Simulation summary

WTe2, 2D slab
functional: GGA-PBE
calculated energy band gap: 1.08 eV

Ti3Mo5N8 [Pmm2], +1.5% uniaxial strain along [001]
functional: r2SCAN+rVV10
calculated energy band gap: 0.00 eV

HgZn4S5 [I-4m2]
functional: B3LYP
calculated energy band gap: 2.53 eV

normal spinel Mg2SnO4
functional: r²SCAN
calculated energy band gap: 2.70 eV

CsCu2Br3 [Cmcm], uniaxial [010] strain of +1%
functional: HSE03
calculated energy band gap: 2.82 eV
expt.: unstrained CsCu2Br3 (Cmcm): optical gap 3.89 eV (powder, photoluminescence excitation peak at room temperature)

PbZrO3 [P4mm]
functional: HSE
calculated energy band gap: 3.14 eV

Ga2SeS, 2D slab, biaxial in-plane strain ε = -1%
functional: r²SCAN
calculated energy band gap: 2.72 eV

TaAs2 [C2/m]
functional: r²SCAN
calculated energy band gap: 0.00 eV